Simulation summary

hexagonal CaRu3B2 (P6/mmm, #191) by DFT-r2SCAN => V/N 13 Å^3/atom
tetragonal Zr8O3 (I4/mmm, #139) by DFT-r2SCAN => V/N 17 Å^3/atom
rhombohedral LiSnN (R3m, #160) by vdW-DF-cx => V/N 15 Å^3/atom
K2LiInP2 (Ibam) by r2SCAN+rVV10 => V/N 25 Å^3/atom
tetragonal Mn3NiN (I4/mcm, #140) by DFT-r2SCAN => V/N 12 Å^3/atom [observed: Mn3NiN (Pm-3m): volume = 11.74 Å³/atom (diffraction)]
monoclinic CoMnSi2N4 (P2_1, #4) by DFT-r2SCAN => V/N 10 Å^3/atom
tetragonal Na4HgF4 (I4/mmm, #139) by r2SCAN+rVV10 => V/N 14 Å^3/atom
EuZrSiO5 (C2/c) by r2SCAN+rVV10 => V/N 13 Å^3/atom
LiPrPtSn (Pnnm) by DFT-r2SCAN => V/N 22 Å^3/atom
orthorhombic ScPtAs (Pnma, #62), no spin by DFT-PBE => V/N 17 Å^3/atom
tetragonal DyAgSb2 (P4/nmm, #129) by DFT-r2SCAN => V/N 24 Å^3/atom [observed: volume = 23.78 Å³/atom (diffraction)]
rock-salt ZrN (Fm-3m, #225) by DFT-PBE => V/N 12 Å^3/atom [observed: volume = 11.99 Å³/atom (diffraction)]